MgTaB4 (P6/mmm)
functional: r2SCAN
formation energy: -0.51 eV per atom

ScTi10As12 (P3m1)
functional: r2SCAN
magnetic moment: 0.00 μB per atom

m-lanthanum vanadate
functional: r2SCAN
calculated band gap: 3.94 eV
experimental value: band gap = 3.5 eV (monoclinic monazite, powder)

MoSi2-type Ti2Pd, (110) face
functional: r2SCAN+rVV10
surface energy: 2.38 J/m²